Computed values

r²SCAN+rVV10 predicts that TaVO5 (I4mm) has a calculated smallest direct gap of 0.406 eV.

PBE predicts that InAlO3 (P6_3/mmc) (ε_biax = +2% in the (10-10) plane) has a calculated smallest direct gap of 2.306 eV.

HSEsol predicts that Zn3S2Te (P3m1) (ε_biax = +1% in the (0001) plane) has a calculated smallest direct gap of 1.304 eV.

HSE06 predicts that ZrSnO4 (Cmmm) (ε_biax = -3% in the (010) plane) has a calculated smallest direct gap of 4.334 eV.

LDA gives ZrSiO4 (F-43m) (with the lattice vectors of GeSiO4) a calculated smallest direct gap of 4.946 eV.

HSE06@PBE predicts that cubic KNbO3 ((001) plane strained biaxially by +2%, remaining dimensions unchanged) has a calculated smallest direct gap of 3.952 eV.

PBEsol predicts that Ba2HfPbO6 (P4/mmm) has a calculated smallest direct gap of 1.096 eV.

PBE gives Cd4HfSnO8 (P2/m) (at 5 GPa) a calculated smallest direct gap of 1.001 eV.

HSE06@PBE gives chalcopyrite MgSiSb2 a calculated smallest direct gap of 1.408 eV.

PBEsol gives Cs2TeBr6 (Fm-3m) (on the lattice of Cs2TeI6) a calculated smallest direct gap of 2.461 eV.

GW (G0W0@PBEsol) predicts that Al4Te2SeS (P3m1) (ε_biax = +1.5% in the (0001) plane) has a calculated smallest direct gap of 1.795 eV.

In experiments on unstrained Ta2O5 (Amm2), the band gap is 4.0 eV (powder, diffuse reflectance). PBEsol gives Ta2O5 (Cm) (uniaxial strain ε = +1.5% along [001]) a calculated smallest direct gap of 2.954 eV.

HSE06@PBE gives HfSi2N4 (R3m) (ε_biax = -1% in the (11-20) plane) a calculated smallest direct gap of 3.662 eV.

GW (G0W0@PBE) gives KLiSe (P4/nmm) a calculated smallest direct gap of 4.272 eV.

Experiment gives BiTaO4 (P-1) a band gap of 3.06 eV (powder, UV-vis diffuse reflectance). PBE gives BiTaO4 (Cmmm) a calculated smallest direct gap of 1.895 eV.

LDA predicts that ZrGeO4 (Cmmm) (uniaxially strained by +3% along [100], zero transverse strain) has a calculated smallest direct gap of 1.133 eV.